monoclinic rubidium tantalate, +2.4% [010] uniaxial strain by PBEsol -> E_strained − E_unstrained 3.611 meV per atom, uniaxial stress (tension positive) 3.020 GPa
RbCuMnN2 [P-4m2], at 6 GPa by PBE -> net magnetization 0.59 μ_B/atom
Fe2MnNi [P2/m] by MACE-MPA-0 (machine-learned potential) (remark: not the ground state) -> mean atomic volume 11.4 Å3/atom
greenockite (cadmium(II) sulfide) by MACE-MPA-0 (machine-learned potential) -> mean atomic volume 26.3 Å3/atom; vs experimental value: volume = 25.12 Å³/atom (diffraction)
tetragonal La2PbGeO6 [I4/m, no. 87] by PBE -> hole effective mass (harmonic mean over directions) 0.994 mₑ
trigonal InCuSnBi [P3m1, no. 156] by PBEsol -> calculated band-gap energy 0.00 eV
PbZnSSe [R3m] by GLLB-SC -> conduction-band effective mass 0.52 mₑ
Ge2BiSbTe5 [R3m] by LDA -> mean atomic volume 29.4 Å3/atom